Calculated properties

Crystal; Space group; System; Functional; Remark; Result; expt.
Y4CuAuZn2; Pmm2; on the lattice of Y4CdAuZn2; r2SCAN+rVV10; -; D(E) averaged from about 0.2 eV below to about 0.2 eV above EF 0.655 states/eV per atom; -
C20H28Se4; P-1; -; HSE06+D3; -; calculated bandgap energy 1.92 eV; -
PbMg2SeTe2; P3m1; -; SevenNet-0 (machine-learned potential); -; "Voigt–Reuss–Hill shear modulus 8.57 GPa; Young's modulus (Voigt–Reuss–Hill average) 23.66 GPa; C11 47.80 GPa; C12 24.51 GPa; C13 23.67 GPa; C33 56.16 GPa"; -
B4NP2As; Pmm2; -; SevenNet-l3i5+D3(BJ) (machine-learned potential); -; ΔEf 0.19 eV atom⁻¹; -
CoIrRe6; P4/mmm; -; OFR2; -; D(E) averaged from about 0.2 eV below to about 0.2 eV above EF 0.804 states/eV per atom; -
W2AlLiO8; P-3m1; -; r2SCAN; doubtful; effective mass of electrons 2.99 m_e; -
HgCd7S6Se2; P3m1; -; SCAN; -; volume per atom 26.0 A^3/atom; -
In3AuCa; I4mm; -; HSE06; -; lowest Γ-point phonon frequency excluding acoustic modes (imaginary reported as negative) 51.98 cm⁻¹; -
PtNiCu3Al5; Cm; -; MS-PBEl; doubtful: it includes the strain energy of another functional's geometry; ΔEf -0.51 eV atom⁻¹; -
C8H6I4; P-1; -; r2SCAN+D3(BJ); -; directional harmonic mean hole mass ⟨1/mh*⟩⁻¹ 1.216 m_e; -
Ru8V; I4/mmm; -; PBEsol; -; "D(E) averaged from about 0.2 eV below to about 0.2 eV above EF 1.169 states/eV per atom; Voigt–Reuss–Hill shear modulus 168.2 GPa; Young's modulus (Voigt–Reuss–Hill average) 430.1 GPa; C11 580.3 GPa; C12 144.4 GPa; C13 245.2 GPa"; -
ZrP2O6F2; P-3m1; -; rev-vdW-DF2; -; "C33 17.14 GPa; C44 27.29 GPa; Hill-averaged Poisson ratio 0.190"; -
Rh5Ge; C2/m; -; PET-MAD-S 1.6 (machine-learned potential); -; lowest Γ-point phonon frequency excluding acoustic modes (imaginary reported as negative) 61.62 cm⁻¹; -
C8H6CrSe4; P-1; -; rVV10; doubtful; directional harmonic mean hole mass ⟨1/mh*⟩⁻¹ 1.914 m_e; -
V4Re; I4/m; -; PET-OMat-S (machine-learned potential); -; bulk modulus 208 GPa; -
RbV2S2O; P4/mmm; -; PBEsol+DMFT; -; "largest long-lived d-shell local moment in the paramagnetic state 2.135 μB; maximum short-time (τ = 0) d-shell moment 2.490 μB"; -
C9H6FeO8; P-1; -; PET-MAD-S 1.6+D3(BJ) (machine-learned potential); -; lowest Γ-point phonon frequency excluding acoustic modes (imaginary reported as negative) 38.96 cm⁻¹; -
T′-lanthanum cuprate; I4/mmm; -; PBEsol; -; "mass density 6.865 g/cm^3; average distance from each atom to its closest neighbor 2.194 Å; cell length a 3.962 Å; lattice parameter c 12.49 Å; avg. NN distance at the La site (4 neighbors) 2.353 Å"; "a = 3.81, c = 13.18 Å (tetragonal); La2CuO4 (Cmce): density = 7.03 g/cm³ (single crystal, annealed in N2)"
In3Pt2; P-3m1; -4.5% uniaxial deformation along [0001], cell otherwise fixed; r2SCAN; -; "average distance from each atom to its closest neighbor 2.653 Å; shortest Pt–X distance (X in the first shell) 2.625 Å; distance from platinum to the furthest atom in its first coordination sphere 3.128 Å"; -
HfRe2S3Se2Te; Cm; -2.4% biaxial strain in the (001) plane; PBE0; doubtful: the step to a band edge, which was taken from another method's bands, may not hold here; calculated minimum direct band gap 2.146 eV; -
C6H14F2N2O10Sn2; P-1; at 1 GPa; rev-vdW-DF2; -; calculated bandgap energy 2.74 eV; -
Nb4P5; I4/m; -; PET-OMat-S (machine-learned potential); -; volume per atom 17.2 A^3/atom; -
In2Si2O7 (indium disilicate); P21/m; under uniaxial strain of -0.75% in the [100] direction; PBEsol; doubtful; directional harmonic mean hole mass ⟨1/mh*⟩⁻¹ 3.772 m_e; -
Ba2SnO4 (barium orthostannate); Fddd; -; SG4; without LO-TO splitting; maximum zone-center phonon frequency (no LO-TO splitting) 638 cm⁻¹; -
C14 Cr2Ti; -; at 3 GPa; HSE06; -; volume per atom 12.8 A^3/atom; Cr2Ti (P63/mmc) at ambient pressure: volume = 14.05 Å³/atom (diffraction)
CdZn7S7Se; P3m1; -; PBEsol+D3(BJ); -; directional harmonic mean hole mass ⟨1/mh*⟩⁻¹ 0.436 m_e; -
AlGa4Fe; I4/mcm; under uniaxial strain of +3% in the [110] direction; PBEsol; -; "cell length a 6.276 Å; lattice parameter c 9.434 Å; mass density 6.471 g/cm^3; average distance from each atom to its closest neighbor 2.490 Å; shortest Al–X distance (X in the first shell) 2.358 Å; distance from aluminum to the furthest atom in its first coordination sphere 2.358 Å"; -
Rb2CuNiCl6; P-3m1; -1% biaxial strain in the (0001) plane; r2SCAN; doubtful; degree of spin polarisation around EF -99.99 %; -
K2TeBr4I2; C2/m; -1% (010) biaxial strain; PBEsol; -; volume per atom 35.7 A^3/atom; -
MoTaC2; P-6m2; shear strain of +6.75% between the [0001] and [11-20] directions; MN15-L; -; "D(E) averaged from about 0.2 eV below to about 0.2 eV above EF 0.466 states/eV per atom; average electron speed at the Fermi level 3.880 10⁵ m/s"; -
C12H14MnN4O14; P-1; at 1 GPa; r2SCAN+rVV10; -; volume per atom 8.8 A^3/atom; C12H14MnN4O14 (P-1) at ambient pressure: volume = 9.99 Å³/atom (297 K, diffraction)
Ga5AlB2N8; P3m1; at 3 GPa; r2SCANh; -; calculated bandgap energy 3.81 eV; -